DFT results

| Crystal | Space group | experimental value | Functional | Result |
|---|---|---|---|---|
| magnesium metagermanate ilmenite | - | density 4.97 g/cm³ (ilmenite); MgGeO3 (Pbca): optical gap 5.68 eV (polycrystal, 295 K, diffuse reflectance) | hybrid DFT (HSE06) | theoretical least direct gap 6.15 eV; density 4.97 g/cm³; energy above competing phases 14 meV/atom |
| ZnGe2P2 | I41/amd | - | hybrid DFT (HSE06) | theoretical least direct gap 0.17 eV |
| Zn2GaAsS2 | Imm2 | - | DFT (r2SCAN) | theoretical least direct gap 1.28 eV |
| Ba3PbZrS6 | R-3c | - | hybrid DFT (HSE06) | theoretical least direct gap 2.26 eV |
| BaIn2O4 | Fd-3m | BaIn2O4 (monoclinic, P21/c): band gap 2.8 eV (powder, diffuse reflectance) | DFT (r2SCAN) | theoretical least direct gap 2.36 eV |
| YO(O2) | C2/m | - | r2SCAN+rVV10 | theoretical least direct gap 1.24 eV |
| NaCuTiO3 | C2/m | - | hybrid DFT (HSE06) | theoretical least direct gap 3.36 eV |
| RbIn9As8Te2 | I-4m2 | - | hybrid DFT (HSE06) | theoretical least direct gap 0.54 eV; theoretical band gap with spin-orbit coupling 0.46 eV |
| La2Mn2O3Se2 | I4/mmm | - | hybrid DFT (HSE06) | theoretical least direct gap 3.08 eV; density 6.07 g/cm³; energy above competing phases -3 meV/atom |
| GeSi2 | Cmcm | - | hybrid DFT (HSE06) | theoretical least direct gap 1.24 eV; theoretical band gap with spin-orbit coupling 0.78 eV |
| LaNb3O6 | P63/mcm | - | hybrid DFT (HSE06) | theoretical least direct gap 2.10 eV |
| Cd3ZnO4 | Pmn21 | Cd3ZnO4 (alloy, Fm-3m): optical gap 2.8 eV | hybrid DFT (HSE06) | theoretical least direct gap 1.31 eV; theoretical band gap with spin-orbit coupling 1.30 eV; density 6.42 g/cm³; energy above competing phases 18 meV/atom |
| Ag2SiTeO6 | R3 | - | hybrid DFT (HSE06) | theoretical least direct gap 2.49 eV; theoretical band gap with spin-orbit coupling 2.43 eV |
| Tl2Pb2O3 | R-3m | - | hybrid DFT (HSE06) | theoretical least direct gap 0.43 eV |
| K2Zn2PdO4 | P42/m | - | hybrid DFT (HSE06) | theoretical least direct gap 1.38 eV |
| Cu2Ga2Si3P4Se4 | P-4 | - | hybrid DFT (HSE06) | theoretical least direct gap 1.91 eV; density 4.27 g/cm³ |